DFT results

Au-Cu compound Au5Cu3 (space group Cmmm), point defect Ni(Au) (site 1 of 3), substitution level 1/20 | MACE-MPA-0 (machine-learned potential) | ΔE_sub 0.17 eV
FrLi2As (francium lithium arsenide) (space group Pmmn), (010) face, 17.6 Å thick layer | HSE | surface energy per unit area 0.31 J m⁻²
HfCuGe2 (hafnium copper germanide) (space group P4/nmm) | GAM | density of states within about 0.4 eV of the Fermi energy 0.330 states/eV per atom
Sc-Ga-Al compound ScGaAl, film with its surfaces parallel to the (001) planes, slab thickness of about 8 Å, surface indexed in the ordered cell | HSE | vacuum work function 3.36 eV
Ta-V-Mo compound Ta2VMo3 (space group P4/mmm), (110) face, 8.9 Å thick layer | DFT-LDA (remark: doubtful: it includes the strain energy of another functional's geometry) | surface energy per unit area 3.16 J m⁻²
MoGeSi (space group P4/nmm), (100) face, 8.5 Å thick layer | r²SCAN | avg. NN distance rNN 2.514 Å | geometric slab thickness excluding atomic radii 6.938 Å | shortest interatomic contact 2.418 Å
Ti-Ta-Pt compound Ti2TaPt3 (space group Imma) | r²SCAN | lattice constant a 3.965 Å | length of lattice vector b 7.922 Å | unit-cell parameter c 11.88 Å
Ca2AlGeAs (space group P21/m) | HSE | lattice constant a 6.623 Å | length of lattice vector b 4.277 Å | unit-cell parameter c 8.752 Å | volumetric mass density 3.419 g/cc | avg. NN distance rNN 2.696 Å | angle between the a and c axes of the conventional cell 93.64 deg
Mg2Zn3S4Se (space group Cm) | HSE | calculated widest DOS gap near the Fermi level EF 3.211 eV | calculated energy of the lowest unoccupied state relative to the highest occupied state 3.211 eV
Zr2CrN3 (zirconium chromium nitride) (space group Immm), (010) face, 9.0 Å thick layer | r²SCAN | density of states within about 0.2 eV of the Fermi energy 0.281 states/eV per atom | largest atomic spin magnetic moment 3.112 μ_B
CsK2At3 (space group P-3m1) | DFT-LDA | CBM effective mass 0.27 m₀
VHfTaO6 (vanadium hafnium tantalum oxide) (space group P42nm), (100) face, 7.1 Å thick layer | r²SCAN | largest atomic spin magnetic moment 1.599 μ_B
ordered Ba0.5Ca0.5 (space group P4/nmm), (001) face, 9.0 Å thick layer | r²SCAN | surface energy per unit area 0.32 J m⁻²
FrNiBr3 (francium nickel bromide) (space group P63/mmc), point defect Vac(Fr)[0], relative to the pure elements, supercell of 30 atoms | HSE (remark: doubtful: it includes the strain energy of another functional's geometry) | ΔEf 5.14 eV
AuInTe2 (gold indium telluride) (space group Pccm), isolated sheet, N = 4 layers | HSE06+D3 | IP 5.84 eV
Li2PtBr6 (space group P-31m), sheet, 3 layers | HSE12s | calculated band gap 3.04 eV
ordered Zr0.5Ti0.5N (space group I41/amd) | GGA-PBEsol | ΔEf -1.86 eV atom⁻¹
W-Rh compound WRh3 (space group Pm-3m) | GGA-PBEsol (remark: without LO-TO splitting) | top zone-centre optical mode 220 cm-1
CsAu3S2 (cesium gold sulfide) (space group P-3m1) | r²SCAN | lattice constant a 6.312 Å | unit-cell parameter c 5.224 Å [observed: a = 6.192 Å (single crystal, single-crystal diffraction)]
Fe-Ir-Ga compound FeIrGa (space group P-62m) | GGA-PBEsol | lattice constant a 7.114 Å | unit-cell parameter c 2.779 Å | volumetric mass density 13.00 g/cc | avg. NN distance rNN 2.556 Å | shortest interatomic contact 2.509 Å
Sc-Rh-Cu compound ScRhCu2 (space group I4/mmm), (100) face, 5.5 Å thick layer | PET-OMAD-S (machine-learned potential) | surface energy per unit area 2.01 J m⁻²
Pd-Cu-In compound Pd2CuIn (space group I4/mmm), (100) face, 4.1 Å thick layer | r²SCAN+SOC (remark: doubtful) | vacuum work function 4.65 eV
H2FePO5 (space group C2/c), N substituting for O (next to 2 H), 10% N | r²SCAN+rVV10 (remark: not the ground state; doubtful) | calculated widest DOS gap near the Fermi level EF 0.525 eV
Sn2PtSe6 (tin platinum selenide) (space group P-31m) | r²SCAN+rVV10 | V/N 25.2 Å3/atom